DFT results

According to PBEsol+DMFT, Ru₅Ir₄ (space group I4/mmm) has a calculated E_gap of 0.0 eV. At the PBEsol level, a neutral P vacancy in SrAuP (space group I-4m2) (30-atom cell, from the pure elements) shows an E_f of 1.7 eV. According to LDA, the point defect V_S (q = 0) in Cd₅S₂Se₃ (space group I4̄m2) (30-atom cell, from the pure elements) (remark: doubtful: it includes the strain energy of another functional's geometry) has an E_f of 3.2 eV. At the SCAN+rVV10 level, Mg₃S₂Se (010) (space group Cc) (12.2 Å film) shows a calculated direct band gap of 3.657 eV. According to PBEsol, Ga₂Mn₂Si (0001) (space group P3̄m1) (5.0 Å film) has a magnetization M of 0.9 μ_B/atom. At the HSEsol level, Ge₄S₂SeTe (space group R3m) shows a calculated E_gap of 0.6 eV. According to mTASK, β-magnesium silicide has a calculated largest energy gap near the Fermi level of 0.882 eV and a calculated energy separation between the highest filled and lowest empty states of 0.882 eV. Measurements on it find a band gap of 0.77 eV (cubic). At the LDA level, the (110) surface of PdAg2GaF6 (space group P-1) (9.7 Å film) (remark: doubtful: the cells may differ in a second way, such as a distortion that only some of them made, so their differences needn't come from the stated change) shows a vacuum work function of 6.5 eV. At the SG4 level, AlInZr₂ (110) (space group Pmmm) (5.0 Å film) shows a γ_surf of 1.6 J m⁻². At the SOGGA level, Cu₃AsS₂Se₂ (space group Fmm2) shows an average DOS within approximately ±0.4 eV of the Fermi level of 0.329 states/eV per atom. According to HISS, Nb₃B₂ (101) (space group P4/mbm) (4.3 Å film) has a vacuum work function of 3.7 eV. When Nb3B2 (P4/mbm) is measured, the work function is 3.37 eV (298 K). At the HSE06 level, the (100) surface of CaMnOS (space group Cmc21) (7.5 Å film) (remark: not the ground state; doubtful: the cells may differ in a second way, such as a distortion that only some of them made, so their differences needn't come from the stated change) shows an average nearest-neighbor distance ⟨d_NN⟩ of 2.160 Å, a film thickness (nucleus to nucleus) of 7.316 Å and a shortest interatomic distance of 1.913 Å. At the B3PW91 level, the point defect Fe_Ru in RuMgCaH₆ (space group F4̄3m) (1 in 4) shows a calculated largest energy gap near the Fermi level of 4.069 eV and a calculated energy separation between the highest filled and lowest empty states of 4.069 eV. According to PBEsol, Zr₂N₂O (101) (space group I4/mmm) (11.3 Å film) has a VBM depth below vacuum of 5.0 eV. According to SOGGA, Co₅Mn₂ (space group C2/m) has a calculated E_gap of 0.0 eV. At the r2SCAN level, SnYb₂Ge₂ (space group P4/mbm) (remark: doubtful: two programs disagree under PBEsol) shows a lattice parameter c of 4.281 Å. As measured, it has a = 7.403, c = 4.353 Å (single crystal, single-crystal XRD).